Computed values

compound  space group  case  method  remark  result  experiment
rhombohedral CdZn4S5  R3m  -  DD-r2SCANH with spin-orbit coupling  -  calculated E_gap 3.22 eV  CdZn4S5 (alloy, F-43m): band gap 3.25 eV (film, 190 nm, optical absorption)
ZrCo2Si2  I4/mmm  (001) surface, no spin  r²SCAN  -  specific surface energy 2.18 J m⁻²  -
rhombohedral Mg16Sn15AsO48  R3  -  r2SCANh  the magnetic order is undecided  total magnetic moment per atom 0.01 Bohr magnetons per atom  -
YCu6Si2  P4/mmm  -  r²SCAN  -  ΔE_f -0.31 eV per atom  -
monoclinic Mg2CdTe3  Cc  -  G0W0@r2SCAN (with r2SCAN's spin-orbit coupling added)  -  calculated min. direct gap (G0W0, incl. SOC) 3.03 eV; calculated offset of the smallest direct gap above the band gap in G0W0 with SOC 0.00 eV  -
NASICON-type NaHf2(AsO4)3  -  -  r2SCAN+rVV10  -  shear modulus 44 GPa; E 112 GPa  -
triclinic Fe4Ti2O9  P1  element: O, face: (0 1 2)  r2SCAN+U  -  surface oxygen vacancy formation energy 2.51 eV  -
trigonal Ra5Nb4O15  P-3m1  -  r²SCAN  -  calculated minimum direct energy gap 3.20 eV  -
(010) wolframite-type scandium niobate surface  P2/c  -  HSE06, as a correction to r2SCAN  -  EA (HSE06) 2.83 eV; HSE06-calculated ionization energy (IE) 8.03 eV  -
(001) monoclinic BYF surface  C2/m  -  r²SCAN  -  specific surface energy 0.62 J m⁻²  -
tetragonal YUPd6  P4/mmm  -  r²SCAN  -  volume 17.4 A^3/atom  -
Bi2GeS4  R-3m  interstitial Al  the study of a defect (r2SCAN+rVV10, against HSE06's band edges)  -  defect formation energy at mid-gap under the most favorable growth conditions -0.60 eV; ΔE_f of the interstitial (E_F at mid-gap, μ of the pure element) -2.89 eV  -